compound & symmetry & system & method & result & measured \\
\hline
cubic Co2FeSi & Fm-3m, no. 225 & - & rSCAN & density of electronic states g(E) within roughly 0.2 eV on either side of the Fermi level 0.211 states/eV per atom; Fermi-surface average of v_F 7.760 10⁵ m/s; spin polarisation in the vicinity of the Fermi level 35.91 %; largest local spin magnetic moment μ_spin 3.095 μB & ordered moment 2.6 μB (L2_1 full Heusler, for Fe, 300 K, XMCD at L2) \\
rhombohedral SnGeSSe & R3m, no. 160 & +3% biaxial strain in the (0001) plane & DFT (r2SCAN) & atomic volume 24.9 Å3/atom & - \\